According to HSE06, YbBa₂SeO₆ (Fm-3m) has a calculated band gap of 1.96 eV.

At the HSE06 level, RhP (Pnma) shows a calculated band gap of 0.00 eV. When RhP (phase not stated) is measured, the band gap is 0 eV (a metal, no gap).

According to r2SCAN+U, Mo₂TbNa₃O₆ (C2/m) (remark: 4f levels left out) has a calculated band gap of 3.64 eV.

According to GW (G0W0 from r2SCAN), MoZnSr₂O₆ (Fm-3m) has a calculated band gap of 3.73 eV. Experimentally, MoZnSr2O6 (I4/m) has a band gap of 2.7 eV (powder, diffuse reflectance).

At the HSE06 level, TiLaTeO₆ (P-31c) shows a calculated band gap of 0.59 eV.

According to HSE06, C₁₈H₁₃BrS (P-1) has a calculated band gap of 3.40 eV.

At the HSE06 level, SnPd₄SrAs₂ (P4/mmm) shows a calculated band gap of 0.00 eV.

At the r2SCAN+rVV10 level, PaAgKSe₄ (P2₁/m) shows a calculated band gap of 0.00 eV.

At the HSE06 level, Zn₃LiF₈ (Cm) shows a calculated band gap of 0.00 eV.

According to HSE06, NbSr₃LiO₆ (R-3c) has a calculated band gap of 4.89 eV.

At the HSE06 level, CrPdF₆ (P-1) shows a calculated band gap of 2.30 eV.

At the HSE06 level, In4BiTe2 (I41/amd) shows a calculated band gap of 0.00 eV.

At the HSE06 level, CoBa₃O₅ (I4/mcm) shows a calculated band gap of 2.07 eV.

At the r2SCAN level, EuTa2O6 (P4/mmm) shows a calculated band gap of 0.00 eV.

According to r2SCAN, Mg14ZnSi (Amm2) has a calculated band gap of 0.00 eV.

At the HSE06 level, YMoN3 (Pmc21) shows a calculated band gap of 1.89 eV.

According to HSE06, Mg₃Rb₂O₄ (C2/c) has a calculated band gap of 4.60 eV.

According to r2SCAN, Ga₂AgLa₃ (P4/mmm) has a calculated band gap of 0.00 eV.

According to HSE06, Ba2InGaSe5 (Cmc21) has a calculated band gap of 1.98 eV.

According to GW (G0W0 from r2SCAN), Nb₆Mn₃O₁₁ (P-3m1) has a calculated band gap of 1.16 eV.

At the HSE06 level, Sc₂BiK₃Se₆ (C2/m) shows a calculated band gap of 2.89 eV.

At the r2SCAN level, CuPd₂Hf (I4/mmm) shows a calculated band gap of 0.00 eV.

At the HSE06 level, PrCsSiTe₄ (P2₁/m) (remark: 4f levels left out) shows a calculated band gap of 1.61 eV.

According to HSE06, Ti₃CrLi₄S₈ (Cm) has a calculated band gap of 1.29 eV.